Within revTPSS, ordered Sn₀.₂₅Si₀.₂₅Ge₀.₅ in R3m (+1.6% uniaxial strain along [0001]) is found to have a computed band gap E_g of 0.00 eV.
NaLiCoO₂ in P2₁/c was studied in PBE+U, where its highest spin moment of any atom equals 2.600 μ_B.
Within GFN1-xTB (tight binding), ordered Ge₀.₂₅Si₀.₇₅ in P3m1 (at 4 GPa) is found to have an atomic volume of 21.6 Å^3/atom.
CsTlPtCl₃Br₃ in R3m was studied in PBE, where its C11 equals 12.56 GPa, its C12 equals 5.26 GPa, its C13 equals 4.40 GPa, its C33 equals 17.94 GPa and its C44 equals -0.96 GPa.
SiC in P6̄m2 (-2% uniaxial strain along [1-100]) was studied in GW (G₀W₀@PBEsol), where its computed band gap E_g equals 2.57 eV. Experimentally, unstrained SiC (4H, P63mc) has a band gap of 3.2 eV (300 K).
ScBi₂AlO₆ in R3 was studied in PBEsol (remark: doubtful), where its reciprocal of the direction-averaged inverse hole effective mass equals 1.862 m_0.
Within PBE, Mo2Ni6Ge3 in Pmmn is found to have a lattice parameter a of 3.542 Å, a lattice parameter b of 13.57 Å and a lattice parameter c of 5.861 Å.
Rb₃NbTe₄ in I4̄2m was studied in PBEsol, where its ΔE_f equals -0.60 eV atom⁻¹.
Within SevenNet-l3i5 (machine-learned potential), Co2PdNi2 in R-3m (-1% biaxial strain in the (0001) plane) is found to have an atomic volume of 11.6 Å^3/atom.
Within PBEsol, ordered Sc₀.₈In₀.₂N in Immm (-0.75% biaxial strain in the (100) plane) is found to have a lattice parameter a of 3.210 Å, a lattice parameter b of 4.478 Å, a lattice parameter c of 15.79 Å, a ρ_calc of 5.335 g/cm³, a ⟨d_NN⟩ of 2.216 Å and a smallest first-neighbour distance of nitrogen of 2.193 Å.
Nb₂TiVO₈ in Pmmm was studied in LAK, where its density of states N(E) averaged over approximately E_F ± 0.4 eV equals 0.354 states/eV per atom, its spin polarization near the Fermi level equals 59.72 % and its highest spin moment of any atom equals 1.579 μ_B.
rhombohedral LaAlO3 in R-3c (+1.6% biaxial strain in the (0001) plane) was studied in HSE06+D3(BJ), where its computed E_g (direct) equals 5.620 eV. In experiments on unstrained LaAlO3 (R-3c), the band gap is 5.6 eV (single crystal, optical measurement).